Calculated properties

We ran PET-MAD-S 1.6 (machine-learned potential) on Cs3K2Cl5 [P4/mmm, No. 123] and found that its GH is 8.59 GPa, its VRH-averaged elastic modulus E is 22.42 GPa, its elastic constant C11 is 43.51 GPa, its elastic constant C12 is 6.95 GPa, its elastic constant C13 is 6.85 GPa and its elastic constant C33 is 44.70 GPa.
We ran DFT (PBEsol) on K4CdAs2 [R-3m, No. 166] and found that its GH is 7.82 GPa, its VRH-averaged elastic modulus E is 20.17 GPa, its elastic constant C11 is 28.67 GPa, its elastic constant C12 is 9.33 GPa and its elastic constant C13 is 7.50 GPa.
We ran DFT (r2SCAN) on BaZnF4 [Cmc21, No. 36] and found that its volume per atom is 15 Å³ per atom. When BaZnF4 (Cmc21) is measured, the volume is 14.81 Å³/atom (100 K, diffraction).
When V [Im-3m] is calculated with RPBE, the DOS near EF (about ±0.2 eV) is 1.839 states/eV per atom and the ⟨vF⟩ is 3.776 10⁵ m/s.
We ran HSE06@PBE on ZnCdAl4Se8 [C2, No. 5] and found that its theoretical min. direct gap is 3.050 eV.
We ran DFT-LDA on Sn3S2Se4 [R3, No. 146] and found that its mh* (harmonic average over directions) is 0.599 m_e.
We ran DFT-LDA on PtS2 [P-3m1, No. 164] (remark: without LO-TO splitting) and found that its highest optical phonon frequency at Γ is 347 cm-1. As measured, PtS2 (P-3m1) has a highest zone-centre phonon of 343 cm⁻¹ (film, Raman).
We ran BLYP+D3 on InAl2Sb3 [P3m1, No. 156] and found that its θD from elastic constants is 254.1 K.